Task: estimate the DFT (PBEsol) result for monoclinic BaSrCaWO6 (Cm) (remark: doubtful: the cell and its end members may not have kept one structure).
Answer: formation energy referenced to the C2/m phases of Ba2CaWO6 and Sr2CaWO6 6.494 meV/atom

Task: estimate the r2SCAN meta-GGA result for InSc2AlSb4 (R3m).
Answer: density 4.391 g/cm^3, mean nearest-neighbor separation 2.779 Å, a 4.539 Å, cell parameter along the c axis 45.70 Å and average distance from the Sc site to its 4 nearest neighbors 2.838 Å

Task: estimate the BEEF-vdW result for rhombohedral Li3MoS3F3 (R3).
Answer: volume 16 A^3/atom

Task: estimate the rVV10 result for HP1-SiS2 (uniaxial strain ε = +0.8% along [010]) (remark: without LO-TO splitting).
Answer: highest phonon wavenumber at q = 0 (without LO–TO splitting) 569 cm^-1
As measured, unstrained SiS2 (bulk chain structure of edge-sharing tetrahedra, Ibam) has a highest zone-centre phonon of 630 cm⁻¹ (Raman).

Q: What does DFT (PBEsol) give for tetragonal Rb2PbF2Cl2 (I4/mmm)?
A: The elastic modulus C13 is 9.53 GPa, the elastic modulus C33 is 35.93 GPa, the elastic modulus C44 is 5.89 GPa, the Poisson's ratio from the Hill-averaged bulk and shear moduli is 0.301, the polycrystalline P-wave velocity is 3.095 km/s and the polycrystalline transverse sound velocity is 1.650 km/s.

Task: estimate the r²SCAN+rVV10 result for TeSe2 (R-3m).
Answer: a 3.937 Å, cell parameter along the c axis 18.79 Å, density 5.639 g/cm^3, mean nearest-neighbor separation 2.817 Å and average distance between Te and its 6 nearest neighbours 2.817 Å

Q: What does DFT-LDA give for NaLuBi2O6 (R3) (remark: doubtful: it includes the strain energy of another functional's geometry)?
A: The E_f is -2.1 eV/atom.

Task: estimate the PET-OMat-S (machine-learned potential) result for orthorhombic Ti2TaAl9 (Fmmm).
Answer: E_f -0.4 eV/atom